[r²SCAN+rVV10] triclinic C20H14F4O4 (#2): volume = 9.5 Å3/atom; vs expt.: volume 10.56 Å³/atom (203 K, diffraction)
[r2SCAN] cubic Y-Sc-Ni-Zn compound YScNiZn (#216): number of electrons in occupied 4d states per Y atom = 2.6, Y 4d-band center vs. E_F (occupied states) = -2.01 eV, number of electrons in occupied 3d states per Sc atom = 1.9, Sc 3d-band center vs. E_F (occupied states) = -1.69 eV, number of electrons in occupied 3d states per Ni atom = 8.9, Ni 3d-band center vs. E_F (occupied states) = -1.82 eV